Calculated properties

At the r²SCAN level, HfNbCN in P4/mmm shows a formation energy from the elements of -1.24 eV/atom.

At the r²SCAN level, Cu7Cd6 in I-43m shows a formation energy from the elements of 0.04 eV/atom.

In experiments on Li2O (Fm-3m), the formation enthalpy is -598 kJ/mol, or -2.066 eV/atom (298 K, Kubaschewski thermochemical tables). According to r²SCAN, alpha-lithium oxide has a formation energy from the elements of -1.98 eV/atom.

According to r2SCAN+U, Ba3NiO4 in P42/mmc has a formation energy from the elements of -2.40 eV/atom.

At the HSE06 level, CuNbMoTe4 in Pbcm shows a formation energy from the elements of -0.39 eV/atom.

At the r²SCAN level, AlSiB3N3Te in P-3 shows a formation energy from the elements of -0.99 eV/atom.

According to r²SCAN, CoSbS (cobalt antimony sulfide) in Pca21 has a formation energy from the elements of -0.34 eV/atom.

At the r²SCAN level, Ca4Al6O13 (tetracalcium trialuminate) in I-43m shows a formation energy from the elements of -3.28 eV/atom.

According to r²SCAN, Co5Si2B in I4/mcm has a formation energy from the elements of -0.29 eV/atom.

At the r²SCAN level, VCoAlB6 in Pbam shows a formation energy from the elements of -0.21 eV/atom.

At the r²SCAN level, AlHfBO5 in P-1 shows a formation energy from the elements of -3.21 eV/atom.

According to PBEsol, NiCuSi4 in P4/mmm has a formation energy from the elements of -0.15 eV/atom.